DFT results

Compound	Symmetry	System	Functional	Remark	Calculated lowest direct bandgap [eV]	experiment
AsGa3P2	P3m1	keeping the Al3P2As lattice	r2SCAN+D3(BJ)	-	1.629	-
defect chalcopyrite Al2CdTe4	-	uniaxial ε_[100] = +2%, ε_⊥ = 0	PBE+D3	-	1.731	-
Hf2O6PbSr	Pmm2	keeping the BaPbHf2O6 lattice	PBE0@PBE	-	5.521	-
ordered Sn0.4Ge0.6Se0.6Te0.4	R3m	-	DFT-HSE06	doubtful: the step to a band edge, which was taken from another method's bands, may not hold here	0.310	-
hexagonal diamond Si	P63/mmc	+3.6% biaxial strain in the (0001) plane, other dimensions held	GW (G0W0 from LDA)	-	1.022	unstrained Si (Fd-3m): smallest direct gap = 3.4 eV (298 K, at Γ)
AlInN3Sc	I4mm	uniaxial strain ∥ [110]: +1%	rSCAN	-	1.383	-
ordered Ba0.5Sr0.5TiO3	P4/mmm	uniaxial strain ∥ [001]: -1%	DFT-PBEsol	-	2.036	Ba0.5Sr0.5TiO3 (alloy, Pm-3m): smallest direct gap = 3.96 eV (film, optical transmittance)
Al2GaNP2	I-4m2	-	PBE+D3	-	0.378	-